Task: estimate the LDA result for AgIn2Au [#65].
Answer: volume 20 Å³ per atom

Q: What does GGA-PBE give for CuTaO3 [Cmcm]?
A: The volume is 16 Å³ per atom.

Experiment gives CsCu2I3 (Cmcm) a volume of 35.30 Å³/atom (diffraction).
Q: What does GGA-PBE give for CsCu2I3 [#63]?
A: The volume is 37 Å³ per atom.

Task: estimate the MACE-MPA-0 (machine-learned potential) result for CoSb6Te2 [#189] (pressurized to 4 GPa).
Answer: volume 25 Å³ per atom

In the lab, GeTe (Fm-3m) shows a volume of 26.81 Å³/atom (diffraction).
Q: What does rev-vdW-DF2 give for gamma-GeTe [Pnma]?
A: The volume is 27 Å³ per atom.

Task: estimate the MACE-MPA-0 (machine-learned potential) result for W2TiRuO8 [#8].
Answer: volume 13 Å³ per atom

Q: What does GGA-PBEsol give for Nb3RuCN2 [#107] (pressurized to 6 GPa)?
A: The volume is 11 Å³ per atom.

Q: What does PET-OMat-S (machine-learned potential) give for ordered Mg0.5Zn0.5O [#26]?
A: The volume is 12 Å³ per atom.

As measured, unstrained Ba3BPO3 (P63/mmc) has a volume of 22.13 Å³/atom (diffraction).
Q: What does GGA-PBEsol give for Ba3BPO3 [#194] ((0001) biaxial strain, ε = +2%)?
A: The volume is 22 Å³ per atom.

Task: estimate the PET-OMAD-S+D3(BJ) (machine-learned potential) result for In3GaTe2Se2 [#156] ((0001) biaxial strain, ε = +1.6%).
Answer: volume 30 Å³ per atom

Task: estimate the PET-OMAD-S (machine-learned potential) result for ordered InP0.5As0.5 [#216].
Answer: volume 27 Å³ per atom

Task: estimate the PET-OMat-S (machine-learned potential) result for Sc2V2PtCu [#123].
Answer: volume 17 Å³ per atom

In the lab, Li3P (P63/mmc) shows a volume of 14.63 Å³/atom (167 K, diffraction).
Task: estimate the GGA-PBE result for lithium phosphide (Li3P) [#191].
Answer: volume 20 Å³ per atom

Task: estimate the GGA-PBEsol result for Y5AlN6 [#187].
Answer: volume 16 Å³ per atom

Measurements on unstrained Ni2Si (Pnma) find a volume of 10.92 Å³/atom (diffraction).
Q: What does GGA-PBEsol give for orthorhombic dinickel silicide (ε_[001] = -0.5%, uniaxial)?
A: The volume is 11 Å³ per atom.

Task: estimate the SevenNet-0+D3(BJ) (machine-learned potential) result for GaAlAsSb [#156] (ε_[1-100] = +1%, uniaxial).
Answer: volume 26 Å³ per atom

Q: What does r²SCAN give for zinc-blende AlP [F-43m]?
A: The volume is 20 Å³ per atom.

In the lab, TiC (Fm-3m) shows a volume of 10.13 Å³/atom (diffraction).
Q: What does revPBE give for rock-salt TiC [Fm-3m]?
A: The volume is 10 Å³ per atom.

Task: estimate the r²SCAN result for InGa2AlSb4 [Pmm2] (-0.5% uniaxial strain along [100]).
Answer: volume 30 Å³ per atom

Q: What does PBEsol+D3(BJ) give for NaAu3Se2 [#164]?
A: The volume is 23 Å³ per atom.

Q: What does rigid-ion Morse (force field) give for CrFeO3 [#161] ((0001) biaxial strain, ε = +2%)?
A: The volume is 10 Å³ per atom.

Task: estimate the SCAN result for PbMg2SeTe2 [#44].
Answer: volume 35 Å³ per atom

Q: What does GGA-PBEsol give for RuAl2 [#139] ((001) biaxial strain, ε = -0.5%)?
A: The volume is 14 Å³ per atom.

Experimentally, AlV2O4 (Fd-3m) has a volume of 9.82 Å³/atom (diffraction).
Q: What does GGA-PBEsol give for AlV2O4 [#227] (remark: doubtful)?
A: The volume is 10 Å³ per atom.